Simulation summary

| Crystal | Space group | Case | Functional | Remark | Result | measured |
|---|---|---|---|---|---|---|
| ordered Sn₀.₁₂₅Ge₀.₈₇₅ | Pmm2 | - | LDA | - | volume 23 Å³ per atom | - |
| gadolinium nitride (GdN) | Fm3̄m | P = 12 GPa | r²SCAN | - | theoretical band gap 0.0 eV | GdN (Fm-3m): band gap = 0.95 eV (film, 95 nm, optical absorption) |
| Cu7Zn | P2/m | +1.6% biaxial strain in the (001) plane, other dimensions held | PW91 | doubtful: it includes the strain energy of another functional's geometry | energy relative to the unstrained cell 7.447 meV/atom | - |
| ordered Hf₀.₇₅Ti₀.₂₅N | Pmm2 | -2.25% strain applied along the [001] axis | r²SCAN | - | density of states within about 0.2 eV of the Fermi level 0.284 states/eV per atom; uniaxial stress, positive in tension -11.52 GPa | - |
| hafnium tin oxide (HfSn₃O₈) | C2/m | - | r2SCANh | - | theoretical band gap 3.3 eV | - |
| cubic perovskite PbMoO₃ | - | P = 6 GPa | r2SCAN+rVV10 | - | density of states within about 0.2 eV of the Fermi level 0.383 states/eV per atom | - |
| ordered Ge₀.₂Si₀.₈C | P3m1 | biaxially strained by -0.5% in the (0001) plane | HSE06@PBE | - | theoretical smallest direct gap 3.796 eV | - |
| Nb₆CN₂ | P3̄m1 | biaxially strained by -1% in the (0001) plane | PBE | doubtful: the average over energy may be far from the value at the Fermi level itself, and can even change the other way | density of states within about 0.2 eV of the Fermi level 0.436 states/eV per atom | - |
| yttrium scandium indium nitride (YScIn₂N₄) | P2/m | - | PET-OMat-S (machine-learned potential) | - | bulk modulus 161 GPa | - |
| LiAgB₂C₂ | P3̄m1 | - | PET-OMat-S (machine-learned potential) | - | formation energy 0.0 eV per atom | - |
| barium lead zirconium oxide (BaPbZr₂O₆) | I4mm | biaxially strained by -0.8% in the (001) plane | PET-OMAD-S (machine-learned potential) | - | volume 14 Å³ per atom | - |
| platinum telluride (PtTe₂) | - | freestanding sheet, uniaxially strained by +2.25% along a shortest lattice vector | PBE | - | mean distance to the nearest neighbour 2.712 Å; height between the outermost atoms 2.763 Å; shortest distance from Te to its first shell of neighbours 2.712 Å; longest distance from Te to its first shell of neighbours 2.730 Å; transverse strain in the plane -0.613 % | - |
| CdO | F-43m | -1% biaxial strain in the (110) plane | PBEsol | - | energy relative to the unstrained cell 1.117 meV/atom; mean in-plane stress, positive in tension -1.006 GPa | - |
| cesium copper fluoride (CsCuF₂) | R3̄m | - | PET-MAD-S 1.6 (machine-learned potential) | - | volume 17 Å³ per atom | - |
| Bi₂Sb₄Se₂Te₇ | C2/m | +1.6% strain applied along the [010] axis | PBE+D3(BJ) | - | lattice constant a 22.00 Å; lattice constant b 4.311 Å; lattice constant c 10.08 Å; density 6.988 g/cm³; mean distance to the nearest neighbour 3.007 Å; shortest distance from Sb to its first shell of neighbours 2.967 Å | - |
| Ga7AlP8 | P-4m2 | +2.4% biaxial strain in the (001) plane | GFN1-xTB (tight binding) | - | volume 23 Å³ per atom | - |
| ordered Si₀.₅Ge₀.₅ | P6₃/mmc | - | PET-OMAD-S (machine-learned potential) | - | volume 18 Å³ per atom | - |
| hafnium zirconium tin selenide (HfZrSnSe₆) | - | freestanding sheet, in-plane strain: +1.5%, biaxial | LDA | - | ionization energy 6.1 eV | - |
| LiSbTe₂ | R3̄m | - | PBE+D3 | - | volume 28 Å³ per atom | - |
| strontium niobium indium oxide (Sr₂NbInO₆) | Fm3̄m | P = 1.5 GPa | PBE | - | volume 14 Å³ per atom | Sr2NbInO6 (P21/c) at ambient pressure: volume = 13.35 Å³/atom (diffraction) |
| iron tantalum telluride (FeTaTe₄) | P2/m | - | PET-OMat-S (machine-learned potential) | doubtful: it includes the strain energy of another functional's geometry | formation energy -0.2 eV per atom | - |
| SnGe | Fmmm | +1.2% shear strain between [100] and [010] | PBEsol | - | density of states within about 0.2 eV of the Fermi level 0.378 states/eV per atom; mean Fermi velocity 9.145 10⁵ m/s | - |
| marcasite-type RuAs₂ | Pnnm | - | GW (G₀W₀@LDA) | - | theoretical band gap 0.7 eV | band gap = 0.8 eV |
| RuCrCN | P6₃mc | P = 2.5 GPa | r²SCAN | - | volume 9 Å³ per atom | - |
| ordered Zr₀.₅Ti₀.₅SnS₄ | - | freestanding sheet, in-plane strain: +1.5%, biaxial | MACE-MPA-0 (machine-learned potential) | - | energy relative to the unstrained cell 4.589 meV/atom; mean in-plane stress, positive in tension 1.214 N/m | - |
| AlBN₂ | Cmm2 | - | optB88-vdW | - | volume 12 Å³ per atom | - |
| sodium manganese thallium fluoride (Na₂MnTlF₇) | Ima2 | - | PBE+U | - | formation energy -2.7 eV per atom | - |
| CsNS | Amm2 | - | LDA | - | volume 23 Å³ per atom | - |
| BaPbSr₂Hf₄O₁₂ | I4/mmm | P = 15 GPa | PBE | - | change in volume -7.613 % | - |
| CuPt-ordered Ga2PAs | R3m | - | HSE06@PBE | - | theoretical band gap 1.5 eV | Ga2PAs (alloy, F-43m): band gap = 2.0 eV (300 K) |
| intermetallic RhCo | R3̄m | - | TPSS | - | magnetic moment 1.2 μB per atom | - |
| sodium cobalt oxide (Na₂Co₂O₃) | P2₁/c | - | r²SCAN | - | magnetic moment 0.0 μB per atom | - |